DFT results

formula & symmetry & case & theory & remark & result & lab value \\
\hline
NbSiC2 & P63mc & - & r²SCAN & - & heat of formation 0.0 eV atom⁻¹ & - \\
CrRuAs2 & Pmc21 & lattice fixed to that of CrFeAs2 & GGA-PBE & - & net magnetization 0.5 μB per atom & - \\
c-silicon & - & 3 GPa & GGA-PBE & - & Poisson's ratio ν_H in the Hill approximation 0.240; polycrystalline longitudinal elastic wave velocity v_l 8.903 km s⁻¹; aggregate shear-wave velocity V_S 5.205 km s⁻¹; Debye temperature from elastic constants 635.1 K & Si (Fd-3m) at ambient pressure: Poisson's ratio 0.22 (polycrystal, polysilicon), longitudinal speed of sound 9101 m/s, transverse speed of sound 5.84 km/s (approximate, anisotropic); Si (cubic, Fd-3m) at ambient pressure: Debye temperature 645 K (single crystal) \\
Al3NAsSb & P3m1 & - & GGA-PBEsol & - & ρ_calc 4.037 g/cc; avg. NN distance r_NN 2.234 Å; lattice parameter a 3.790 Å; lattice constant c 19.28 Å & - \\
RbGeBrI2 & Cm & +3.6% [001] uniaxial strain & GGA-PBE & doubtful & energy relative to the unstrained structure 1.677 meV atom⁻¹ & - \\
Ag5AuIn2 & C222 & +1.6% [010] uniaxial strain & DFT-LDA & doubtful & energy relative to the unstrained structure 0.959 meV atom⁻¹ & - \\
21R-silicon carbide & - & - & AM05 & - & mean atomic volume 10 Å³/atom & SiC (P3m1): volume 10.35 Å³/atom (diffraction) \\
IrPt & R-3m & on the lattice of IrCo & GGA-PBE & - & electronic density of states near the Fermi level (within about 0.4 eV) 0.924 states/eV per atom & - \\
Y2HfSiO7 & Cm & - & GGA-PBE & - & theoretical E_g 4.7 eV & - \\
WMoGeSi3 & Amm2 & - & optB88-vdW & doubtful & electronic density of states near the Fermi level (within about 0.2 eV) 0.117 states/eV per atom & - \\
Gd4Zn3Si5 & P-6m2 & - & PBE+U & - & theoretical k-mesh bandgap (can be wider than the actual bandgap, values under 0.1 eV given as 0) 0.00 eV & - \\
WMo3S8 & P-6m2 & - & DFT-LDA & - & harmonic average of the effective mass of holes over crystal directions 0.723 m_e & - \\
SiGe5P8 & Pm & - & rVV10 & doubtful: it includes the strain energy of another functional's geometry & heat of formation 0.2 eV atom⁻¹ & - \\
ZrHf3O8 & C222 & - & SevenNet-l3i5+D3(BJ) (machine-learned potential) & - & Hill shear modulus 42.06 GPa; polycrystalline Young's modulus (Hill) 117.3 GPa; Poisson's ratio ν_H in the Hill approximation 0.395; polycrystalline longitudinal elastic wave velocity v_l 5.732 km s⁻¹; aggregate shear-wave velocity V_S 2.388 km s⁻¹; Debye temperature from elastic constants 332.4 K & - \\
B2 NbRu & Pm-3m & - & MACE-MPA-0 (machine-learned potential) & - & mean atomic volume 16 Å³/atom & volume 16.14 Å³/atom (diffraction) \\
defect chalcopyrite CdAl2S4 & I-4 & - & GGA-PBEsol & - & theoretical E_g 2.9 eV & band gap 3.82 eV (single crystal, 295 K, transmittance and reflectance) \\
BiSe & Fm-3m & - & rSCAN & - & theoretical E_g 0.0 eV & - \\
CaPbZr2O6 & P4/mmm & - & GGA-PBE & doubtful: it includes the strain energy of another functional's geometry & heat of formation -2.8 eV atom⁻¹ & - \\
Ba2Sr2V2O9 & P63/m & - & r²SCAN & - & net magnetization 0.0 μB per atom & - \\
double perovskite cesium silver antimony bromide & Fm-3m & - & PBE+D3 & - & harmonic average of the effective mass of holes over crystal directions 0.367 m_e; Hill shear modulus 11.52 GPa; polycrystalline Young's modulus (Hill) 30.18 GPa; elastic stiffness coefficient c11 44.33 GPa; elastic stiffness coefficient c12 17.54 GPa & - \\
SnGe9 & Imm2 & - & r²SCAN+D3(BJ) & doubtful & electronic density of states near the Fermi level (within about 0.2 eV) 0.008 states/eV per atom & - \\
Mg10GaAs & Amm2 & - & GGA-PBE & doubtful: it includes the strain energy of another functional's geometry & heat of formation -0.1 eV atom⁻¹ & - \\
cubic Sr2ZnMoO6 & - & +1% [001] uniaxial strain & GGA-PBE & - & energy relative to the unstrained structure 0.451 meV atom⁻¹; tension-positive uniaxial stress 1.306 GPa & - \\
Ge5Se4Te & C2/m & 0.5 GPa & r²SCAN & doubtful & minimum first-shell distance around Ge 2.709 Å; longest Ge bond length in the first coordination shell 2.950 Å & - \\